- LaYS3 (space group P3m1), +1% uniaxial strain along [11-20]: MACE-MPA-0+D3(BJ) (machine-learned potential) volume 24.5 Å³ per atom
- Ga7PAs6 (space group R3m): PBE volume 23.3 Å³ per atom
- In3NPAs (space group P3m1): RPBE volume 25.0 Å³ per atom
- zinc-blende cadmium selenide, biaxially strained by -1% in the (001) plane: PBEsol volume 28.1 Å³ per atom; vs measured: unstrained CdSe (P63mc): volume = 28.05 Å³/atom (diffraction)